DFT results

ordered Ge0.4Sn0.6 (#160) (+4.5% biaxial strain parallel to (0001)) was studied in DFT-PBEsol, where its average volume per atom equals 31.9 Å³ per atom.

Within PBEsol+U, TiAg3LiSe3S (#160) is found to have an average high-frequency dielectric constant of 6.738 and a long-wavelength index of refraction (isotropic average) of 2.596.

ZrHfSe4 (C2/m) was studied in DFT-HSE06 (remark: doubtful: it includes the strain energy of another functional's geometry), where its formation energy equals -1.54 eV per atom.

Within DFT-r2SCAN, RuCr (#221) is found to have a net magnetic moment μ of 1.07 μB per atom.

CdPd2Zr (#225) was studied in DFT-r2SCAN, where its formation energy equals -0.62 eV per atom.

Within optB88-vdW, MgKRbCl4 (#107) (remark: doubtful: it includes the strain energy of another functional's geometry) is found to have a formation energy of -2.22 eV per atom.

Within WC, La2LiO3H (#71) is found to have an average volume per atom of 12.2 Å³ per atom.

Ti5S2Se6Te2 (P3m1) (-1% biaxial strain in the (0001) plane) was studied in vdW-DF3-opt2, where its density of electronic states g(E) within roughly 0.4 eV on either side of the Fermi level equals 0.440 states/eV per atom, its E(ε) − E(0) equals 1.844 meV atom⁻¹ and its average of the two in-plane principal stresses (tension taken as positive) equals -1.333 GPa.

Within DFT-PBEsol, Ca3Ga2O6 (I4/mmm) (at 3 GPa) (remark: without LO-TO splitting) is found to have an ω_max(Γ) of 707 cm-1.

InPtMg (#216) was studied in PET-OMat-S (machine-learned potential), where its lowest optical-branch frequency at the BZ center (negative for an imaginary mode) equals 127.9 cm-1.

Bi2NbTaO10 (#38) was studied in WC, where its average volume per atom equals 18.0 Å³ per atom.

Within r2SCAN+rVV10, Sn2Sc6N (#164) is found to have an average volume per atom of 19.9 Å³ per atom.

Ta3Nb5AlGaGe2 (P1) was studied in DFT-r2SCAN, where its ρ equals 10.19 g/cm³, its average nearest-neighbor distance ⟨d_NN⟩ equals 2.652 Å, its unit-cell parameter a equals 5.174 Å, its b lattice parameter equals 6.274 Å, its lattice constant c equals 6.274 Å and its average distance from Ta to its 15 nearest neighbors equals 3.074 Å.

HfVC (Pmn21) was studied in optB86b-vdW, where its average volume per atom equals 13.4 Å³ per atom.

Within DFT-HSE06, In3Zr (#139) (-1.2% biaxial strain parallel to (001)) is found to have a density of electronic states g(E) within roughly 0.2 eV on either side of the Fermi level of 0.282 states/eV per atom, a mean Fermi velocity ⟨v_F⟩ of 7.880 10⁵ m/s, an E(ε) − E(0) of 4.314 meV atom⁻¹ and an average of the two in-plane principal stresses (tension taken as positive) of -2.478 GPa.

Within rVV10, ZrHfS2Se2 (#8) is found to have an average volume per atom of 24.4 Å³ per atom.

Within DFT (LDA), AlZnY2 (#38) (remark: doubtful: it includes the strain energy of another functional's geometry) is found to have a formation energy of -0.35 eV per atom.

Within PET-OMat-S (machine-learned potential), W2NbTa3C3 (#156) is found to have a Voigt–Reuss–Hill shear modulus of 126.2 GPa, a Hill-averaged Young's modulus of 324.8 GPa, a C11 of 451.1 GPa, a C12 of 139.1 GPa, a C13 of 159.8 GPa and a C33 of 469.8 GPa.

Within DFT-r2SCAN, rock salt InN (#225) (uniaxial strain ∥ [111]: -1%) (remark: without LO-TO splitting) is found to have an ω_max(Γ) of 289 cm-1. In the lab, InN (F-43m) shows a highest zone-centre phonon of 457 cm⁻¹ (film, Raman scattering).

Within DFT-PBEsol, SnV3O8 (#71) (remark: doubtful: the cell and its end members may not have kept one structure) is found to have an E_mix (ref. SnO2 and VO2, both P42/mnm) of 60.70 meV atom⁻¹.

Within HSE12+SOC, MgSr3N (#221) (remark: without LO-TO splitting) is found to have an ω_max(Γ) of 198 cm-1.

Ga2AuAg3La2Mg2 (#5) was studied in TM (remark: doubtful: the cell isn't fully relaxed), where its calculated band-gap energy equals 0.00 eV.

NaIBr2 (#194) was studied in HISS, where its calculated band-gap energy equals 2.85 eV.

Within r2SCAN+rVV10, SrCaAu2Zn (Imm2) is found to have a formation energy of -0.63 eV per atom.

Within DFT-r2SCAN, Ca2ThS4 (Cmmm) (-4.5% uniaxial strain along [001], other dimensions held) is found to have an E(ε) − E(0) of 19.35 meV atom⁻¹ and a σ_uniaxial (tensile > 0) of -5.152 GPa.

Within DFT-PBEsol, Ir5Co3Nb4 (#10) is found to have an average distance from Co to its 6 nearest neighbors of 2.440 Å and an average distance from Ir to its 6 nearest neighbors of 2.511 Å.

Within PET-OMAD-S (machine-learned potential), BiIrZr (#216) is found to have a Voigt–Reuss–Hill shear modulus of 42.23 GPa, a Hill-averaged Young's modulus of 114.4 GPa, a C11 of 188.1 GPa, a C12 of 103.2 GPa, a C44 of 42.08 GPa and a Hill-averaged Poisson ratio of 0.355.

Bi3Y3La3Te2Se (#8) (pressure: 4 GPa) was studied in DFT-PBEsol, where its density of electronic states g(E) within roughly 0.4 eV on either side of the Fermi level equals 0.447 states/eV per atom.

Within PBEsol+SOC, TaTiSi (#129) is found to have a density of electronic states g(E) within roughly 0.2 eV on either side of the Fermi level of 0.594 states/eV per atom.

Sn2NiCo (#164) was studied in PET-OMat-S (machine-learned potential), where its Voigt–Reuss–Hill shear modulus equals 43.43 GPa, its Hill-averaged Young's modulus equals 115.3 GPa, its C11 equals 148.2 GPa, its C12 equals 101.3 GPa, its C13 equals 81.22 GPa and its C33 equals 181.2 GPa.

Al3GaP2Sb2 (#115) (uniaxial strain ∥ [001]: -1%) was studied in DFT-r2SCAN, where its calculated direct gap E_g,dir equals 1.134 eV.

Zn4SeS2Te (#82) (+1% biaxial strain parallel to (100)) was studied in DFT-r2SCAN, where its low-frequency dielectric constant equals 9.7.